LDA predicts that orthorhombic ordered Mg0.75Cd0.25F2 (Cmmm) has an electron band mass of 0.54 mₑ.
r²SCAN gives Fe6CoNi3 (P4mm) a density of states within about 0.2 eV of the Fermi energy of 0.633 states/eV per atom, a spin polarization ratio near the Fermi energy of -57.83 % and a max. atomic spin moment m_s of 2.824 μ_B.
r²SCAN gives orthorhombic AgCoW2 (Pmm2) a lattice parameter a of 2.700 Å, a cell parameter along the b axis of 4.411 Å, a unit cell dimension c of 4.901 Å, a ρ_calc of 15.21 g cm⁻³, a mean nearest-neighbour distance of 2.683 Å and a min. Ag–1NN distance of 2.680 Å.
PBEsol predicts that Mg2SiO4 (P-3m1) (-0.75% uniaxial strain along [1-100]) has a volume per atom of 10.4 Å3/atom. As measured, unstrained Mg2SiO4 (Pnma) has a volume of 10.34 Å³/atom (diffraction).
PBEsol gives tetragonal FeNi4Pt4Ru (P4mm) a theoretical band gap E_g of 0.00 eV.
PBEsol predicts that orthorhombic As2La4PSb (Cmmm) (under biaxial strain of -2.25% in the (001) plane) has a density of states within about 0.2 eV of the Fermi energy of 0.135 states/eV per atom, an elastic strain energy of 12.69 meV atom⁻¹ and an average in-plane stress (tensile positive) of -3.156 GPa.
PBEsol predicts that monoclinic AuBa4Pt (C2/m) has a volume per atom of 44.9 Å3/atom.
PBEsol+DMFT predicts that hexagonal Cu6NbTi2 (P6/mmm) (under 4.5 GPa) has a theoretical band gap E_g of 0.00 eV.
MS-PBEl gives PtSbS (P213) (at 6 GPa) a power reflection coefficient at 589 nm of 37.63 % and an imaginary part of the refractive index at 193 nm of 2.232.
HSE06 predicts that trigonal BiCl6KMn (P312) (opposite spins on successive (10-10) layers) has a net magnetization of 0.00 μB per atom.
HSE06 predicts that triclinic Al2Cu4In2S6SeTe (P1) (under 1 GPa) has a longest S–neighbour distance in the first coordination sphere of 2.496 Å and a (V − V_0)/V_0 of -1.063 %.
PET-OMat-S (machine-learned potential) predicts that Mo5Ni4 (I4/mmm) (-1% uniaxial strain along [110]) has an elastic strain energy of 0.784 meV atom⁻¹ and an axial stress under uniaxial loading (tensile positive) of -1.661 GPa.
HSEsol predicts that a sheet of BiGeSbTe4 has a theoretical band gap E_g of 0.55 eV.
rVV10 predicts that triclinic C18H10Te4 (P-1) (under 3 GPa) has a lowest Γ-point phonon frequency excluding acoustic modes (imaginary reported as negative) of 40.38 cm^-1.
r²SCAN gives orthorhombic Fe5MnPt2 (Pmmm) a ΔE_f of -0.21 eV/atom.
r²SCAN gives tetragonal N2OTaY (P4mm) (under 10 GPa) a volume per atom of 12.6 Å3/atom.
PBEsol gives monoclinic C2LiO2 (C2/m) an isotropic shear modulus μ (Hill approximation) of 15.26 GPa, a Young's modulus (Voigt–Reuss–Hill average) of 40.80 GPa, a VRH Poisson's ratio of 0.337, a polycrystalline longitudinal sound velocity of 5.723 km/s and a transverse elastic wave velocity in the polycrystal of 2.839 km/s.
HSE06 gives tetragonal As4La2MnPt3 (P-4m2) (opposite spins on successive (100) layers) a net magnetization of 0.00 μB per atom.
HSE06 predicts that Co2P (Fm-3m) has a theoretical band gap E_g of 0.00 eV.
r²SCANh predicts that trigonal SeSn2Te3Zn2 (P3m1) has a theoretical minimum direct band gap of 1.583 eV.
WC gives NbO-type molybdenum mononitride (remark: doubtful: it includes the strain energy of another functional's geometry) an energy per atom referenced to the P63/mmc structure of 80.80 meV atom⁻¹.
r²SCAN predicts that rhombohedral lutetium oxyfluoride (LuOF) (R-3m) has an isotropic shear modulus μ (Hill approximation) of 72.34 GPa, a Young's modulus (Voigt–Reuss–Hill average) of 188.6 GPa, a single-crystal elastic constant C11 of 263.0 GPa, a single-crystal elastic constant C12 of 116.4 GPa and a single-crystal elastic constant C13 of 114.7 GPa.
r²SCAN predicts that tetragonal Cu3Fe (I4/mmm) has a density of states within about 0.2 eV of the Fermi energy of 0.508 states/eV per atom, an average band velocity magnitude at E_F of 4.761 10⁵ m/s, a spin polarization ratio near the Fermi energy of -46.41 %, an isotropic shear modulus μ (Hill approximation) of 51.43 GPa, a Young's modulus (Voigt–Reuss–Hill average) of 139.1 GPa and a single-crystal elastic constant C11 of 197.7 GPa.
PET-OMat-S (machine-learned potential) predicts that trigonal SiSnTa4V6 (P-3m1) has a ΔE_f of -0.19 eV/atom.